We ran DFT (PBEsol) on D022 VNi₃ in #139 (under uniaxial strain of +1% in the [001] direction) and found that its atomic volume is 11 Å³/atom. Experimentally, unstrained VNi3 (I4/mmm) has a volume of 11.14 Å³/atom (diffraction).
When magnetite (Fe₃O₄) in #227 is calculated with MACE-MPA-0 (machine-learned potential) (remark: not the ground state), the atomic volume is 11 Å³/atom. Experimentally, it has a volume of 10.60 Å³/atom (298 K, diffraction).